Computed values

1. SiC (Imm2), neutral Si vacancy, under -3% of biaxial strain in the (110) plane, 32-atom cell: DFT (PBEsol) mean outward displacement of first-shell atoms from the defect site 0.093 Å, largest host-atom relaxation distance 0.136 Å
2. orthorhombic ZrS2 (#29), (100) surface, t_film = 6.4 Å: optB88-vdW IP 4.69 eV [experiment: ZrS2 (P-3m1): ionisation energy 6.9 eV (single crystal, (001) face, photoemission threshold)]
3. monoclinic SnMgO2 (#11), neutral interstitial Sn, 32-atom host supercell: DFT (PBEsol) theoretical width of the largest electronic gap close to EF 0.549 eV, theoretical gap between the highest occupied and lowest unoccupied levels 0.220 eV
4. hexagonal Hg3Li (#194), (0001) surface, t_film = 7.2 Å: DFT (PBEsol) (remark: doubtful: it includes the strain energy of another functional's geometry) surface formation energy 0.59 J m-2
5. Sn2ZrPtS4Se4, neutral Sn vacancy defect in a sheet, 36-atom host supercell: HSE06 hybrid DFT theoretical width of the largest electronic gap close to EF 1.143 eV, theoretical gap between the highest occupied and lowest unoccupied levels 1.143 eV
6. tetragonal WSi2, neutral Si-on-W antisite defect, biaxial ε∥ = -3.6% on (001), 27 atoms/cell: revTPSS D(E) averaged from about 0.4 eV below to about 0.4 eV above EF 0.241 states/eV per atom
7. Bi4Sb2Se9, sheet: HSE06 hybrid DFT E_vac − E_CBM 4.78 eV
8. monoclinic Ga3P2As (#8), neutral Li interstitial, 36-atom host supercell: r2SCAN meta-GGA theoretical width of the largest electronic gap close to EF 1.729 eV, theoretical gap between the highest occupied and lowest unoccupied levels 0.000 eV
9. hexagonal TiN (#194), O on the N site, sublattice concentration 1/18: DFT (PBEsol) substitution energy E_sub -1.88 eV
10. trigonal ordered Ga0.25Al0.75N (#156), neutral Al vacancy defect (site 1 of 3), biaxial ε∥ = +3% on (0001), 32 atoms/cell: DFT (PBEsol) net magnetic moment of the simulation cell (spin only) 1.062 Bohr magnetons, max. atomic spin moment ms 0.399 Bohr magnetons
11. SnPtSe4 (C2/m): PBE+D3(BJ) formation energy -0.37 eV atom⁻¹
12. orthorhombic PtCu4 (#71), (001) surface, t_film = 19.7 Å: DFT-LDA theoretical VBM–CBM gap 0.00 eV
13. Hf2ZrSe2S4, sheet: DFT (PBE) theoretical VBM–CBM gap 0.77 eV
14. cubic ZnNiIn4O8 (#216): DFT (PBEsol) D(E) averaged from about 0.4 eV below to about 0.4 eV above EF 0.220 states/eV per atom, electron spin polarization in an energy window around EF -97.79 %, max. atomic spin moment ms 1.556 Bohr magnetons, enthalpy of mixing ΔH_mix from the Fd-3m end members ZnIn2O4 and NiIn2O4 0.177 meV per atom
15. orthorhombic CdTe (#44), Sb on the Te site, +1% biaxial strain in the (110) plane, 1/16 doping: DFT (PBEsol) substitution energy E_sub 1.48 eV
16. tetragonal TaWCo6 (#123), neutral W-on-Co antisite defect (next to 8 Co and 4 W), biaxial ε∥ = -3.6% on (001), 32 atoms/cell: DFT (PBEsol) mean outward displacement of first-shell atoms from the defect site 0.055 Å, largest host-atom relaxation distance 0.084 Å
17. monoclinic LiAgTa2Te6 (#12), neutral Te vacancy defect (next to 2 Li, 3 Ta and 7 Te), 30-atom host supercell: DFT (PBE) D(E) averaged from about 0.4 eV below to about 0.4 eV above EF 0.293 states/eV per atom
18. chalcopyrite MgSnAs2 (I-42d), (110) surface, 8.7 Å film: HSE06@PBE theoretical VBM–CBM gap 1.45 eV
19. Hf2ZrBC2 (P3m1), Nb substituting for Zr, 1 in 4: vdW-DF2 (remark: doubtful: it includes the strain energy of another functional's geometry) substitution energy E_sub 0.15 eV
20. orthorhombic ordered Hf0.5Ti0.5Si2 (#38), (010) surface, t_film = 3.6 Å: DFT (PBE) average distance from each atom to its closest neighbor 2.435 Å, slab thickness d between the centres of the outermost atoms 4.652 Å, smallest interatomic separation 2.345 Å
21. AuAg (R-3m), (10-10) surface, 4.2 Å film: DFT (PBEsol) (remark: doubtful: it includes the strain energy of another functional's geometry) surface formation energy 1.36 J m-2
22. cinnabar HgTe (#152): PET-OMAD-S (machine-learned potential) mean atomic volume 29.9 Å3/atom [experiment: HgTe (F-43m): volume 34.01 Å³/atom (diffraction)]
23. AlCu (R-3m), Ag substituting for Cu, 1 in 16: DFT (PBEsol) substitution energy E_sub 0.23 eV
24. trigonal CoPt3Cu2 (#156): optB88-vdW D(E) averaged from about 0.4 eV below to about 0.4 eV above EF 0.800 states/eV per atom, electron spin polarization in an energy window around EF -34.93 %, max. atomic spin moment ms 1.774 Bohr magnetons